crystal & symmetry & case & theory & remark & result & observed \\
\hline
Pb2Sc2Te5 & Cm & - & SevenNet-l3i5 (machine-learned potential) & - & bulk modulus 29 GPa & - \\
InB3N2As2 & Pmm2 & - & rev-vdW-DF2 & - & formation energy 0.36 eV per atom & - \\
aluminum nitride & P6_3/mmc & - & r²SCAN & - & reciprocal of the direction-averaged inverse hole effective mass 2.001 mₑ & - \\
BaSnHf2O6 & Pmm2 & - & CHGNet 0.3.0 (machine-learned potential) & - & mean atomic volume 14.7 Å3/atom & - \\
Mo3ReS5Se3 & P3m1 & - & rev-vdW-DF2 & - & density of states N(E) averaged over approximately EF ± 0.4 eV 0.252 states/eV per atom & - \\
B6N5P & Amm2 & - & r²SCAN & doubtful & reciprocal of the direction-averaged inverse hole effective mass 0.396 mₑ & - \\
α-GeTe & R3m & - & DFT-LDA & - & lowest q = 0 optical phonon frequency ν_opt (minus sign if imaginary) 79.02 cm^-1 & - \\
sodium yttrium fluoride & R-3m & +1.5% [0001] uniaxial strain & PET-MAD-S 1.6 (machine-learned potential) & - & mean atomic volume 14.0 Å3/atom & - \\
γ-lithium orthovanadate & - & -1.5% [001] uniaxial strain & r²SCAN & - & maximum distance from O to its first-shell neighbors 1.927 angstrom; average transverse strain 0.329 % & - \\
MgZn2O3 & Cm & Cm-ordered, unlike-pair fraction 39% & DFT-LDA & - & formation energy -2.11 eV per atom & - \\
Ni5Pd3 & I4/mmm & biaxially strained by -1% in the (001) plane & GGA-PBE & - & mean atomic volume 12.6 Å3/atom & - \\
SbAlO3 & P4mm & on the lattice of SbFeO3 & rev-vdW-DF2 & - & average nearest-neighbor distance ⟨dNN⟩ 1.941 angstrom; average distance from the Al site to its 5 nearest neighbors 1.909 angstrom & - \\
potassium hexafluorotitanate & P-3m1 & applied [11-20]–[1-100] shear of +3% & GGA-PBEsol & doubtful & me* 9.24 mₑ & - \\
MnFe3B4 & Pm & - & revPBE & - & density of states N(E) averaged over approximately EF ± 0.2 eV 0.605 states/eV per atom; spin polarization near EF -63.62 %; maximum atom-resolved spin moment 1.691 μB & - \\
zinc-blende GaN & F-43m & +2.25% uniaxial strain along [001] & r2SCAN+D3(BJ) & - & mean atomic volume 11.7 Å3/atom & unstrained GaN (P63mc): volume = 11.52 Å³/atom (diffraction) \\
ordered InSb0.5As0.5 & P3m1 & - & PBE+D3(BJ) & without LO-TO splitting & highest Γ-point phonon frequency 203 cm^-1 & - \\
L12 VRh3 & - & ε = +2.4% along [001], all other strain components zero & GGA-PBEsol & - & theoretical band gap Eg 0.00 eV & - \\
GaAlAs2 & P3m1 & - & GW (G0W0@PBE) & - & theoretical minimum direct band gap 1.708 eV & - \\
Ta3WC4 & Pmmm & - & revTPSS & doubtful: it includes the strain energy of another functional's geometry & formation energy -0.51 eV per atom & - \\
gallium selenide & - & two-dimensional (2D) nanosheet & PBE+D3 & - & valence band maximum below the vacuum level 5.71 eV & - \\
AuCu2Br3 & P3m1 & - & PET-OMAD-S (machine-learned potential) & - & formation energy -0.15 eV per atom & - \\
MnFe4B2P & I4/mcm & ε_biax = -4.5% in the (100) plane, all other strains zero & DFT-LDA & - & density of states N(E) averaged over approximately EF ± 0.4 eV 1.133 states/eV per atom; spin polarization near EF -6.93 %; maximum atom-resolved spin moment 1.045 μB & - \\
ordered W0.75Mo0.25Se2 & Imm2 & biaxially strained by +0.5% in the (001) plane & optB88-vdW & - & theoretical band gap Eg 0.85 eV & - \\
Na2H4NiSe2O10 & P-1 & +1% biaxial strain in the (100) plane & GGA-PBE & - & mean atomic volume 11.3 Å3/atom & - \\